First-principles data

r2SCAN meta-GGA run on InPoBr (space group Pmmn, orthorhombic) finished: cell volume per atom = 35.1 A^3/atom
DFT (PBE) run on CuLiGe2Te3 (space group R3m, rhombohedral) finished: cell volume per atom = 24.5 A^3/atom
r2SCAN meta-GGA run on RhMg (space group P-6m2, hexagonal) finished: cell volume per atom = 15.1 A^3/atom; vs experimental value: RhMg (Pm-3m): volume = 14.88 Å³/atom (diffraction)
HSE06 hybrid DFT run on SnMg2PbO6 (space group R3, rhombohedral) finished: cell volume per atom = 11.6 A^3/atom
r2SCAN meta-GGA run on SnAl2ZnAs4 (space group I-4, tetragonal) finished: cell volume per atom = 24.0 A^3/atom
r2SCAN+rVV10 run on Cu6LaO (space group Cmcm, orthorhombic) finished: cell volume per atom = 14.4 A^3/atom
r2SCAN meta-GGA run on Sn7P4Br4 (space group C2/m, monoclinic) finished: cell volume per atom = 31.2 A^3/atom
r2SCAN+rVV10 run on PtLu5Te4 (space group C2/m, monoclinic) finished: cell volume per atom = 27.1 A^3/atom